LiCrO₂ (Cmc2₁) by r2SCAN+U => net magnetic moment μ 0.00 μ_B/atom
MoCo (P2₁/m), (014) facet by r2SCAN => WF 4.64 eV
Ta₆Re₄Au (I4/mmm) by r2SCAN => bulk modulus B 263 GPa
orthorhombic PbCrO₄ by r2SCAN+rVV10 => mean atomic volume 14.0 Å³ per atom; vs measured: volume 14.40 Å³/atom (diffraction)
KTlBiF₆ (Cmmm) by r2SCAN => modulus of elasticity in shear 28 GPa, Young's modulus E 73 GPa
BaSrRuNbO₆ (P6₃/mmc), (11-22) facet by r2SCAN => specific surface energy 1.40 J/m2
Ba₃Os₄O₁₂ (Im-3m) by r2SCAN => net magnetic moment μ 0.00 μ_B/atom
SrPtAs2O5 (Cm) by r2SCAN => mean atomic volume 16.2 Å³ per atom
Ta₂O₅ (I4₁/amd), spin-restricted by r2SCAN => enthalpy of formation -3.09 eV atom⁻¹; vs measured: Ta2O5 (phase not stated): formation enthalpy -486 kcal/mol (298 K)
Rb7Mn2I11 (C2) by r2SCAN+U+rVV10 => enthalpy of formation -1.42 eV atom⁻¹
Zr₂MoReN₄ (Pmn2₁) by r2SCAN => density 9.86 g/cm^3, cohesive energy per atom 6.56 eV atom⁻¹, DOS at EF 0.299 per eV per atom
InGa₃S₆ (P1) by r2SCAN+rVV10 => mean atomic volume 22.3 Å³ per atom
scheelite-type LuVO₄ by r2SCAN => density 7.09 g/cm^3, E_hull (compound itself excluded from the hull) 21 meV per atom, cohesive energy per atom 6.62 eV atom⁻¹; vs measured: LuVO4 (zircon-type, I41/amd): density 6.266 g/cm³ (single crystal, 296 K, X-ray density, single-crystal X-ray diffraction)
Li₄Be₃O₅ (C2) by r2SCAN => mean atomic volume 7.5 Å³ per atom
chalcopyrite CdGeAs₂ by AFQMC on cohesion (with the RPA's size correction) => AFQMC cohesive energy 2.88 eV atom⁻¹, correlation fraction of the cohesive energy (E_coh^corr/E_coh) 58 %
ZnBe₂Te₃ (Cmc2₁) by r2SCAN+rVV10 => net magnetic moment μ 0.00 μ_B/atom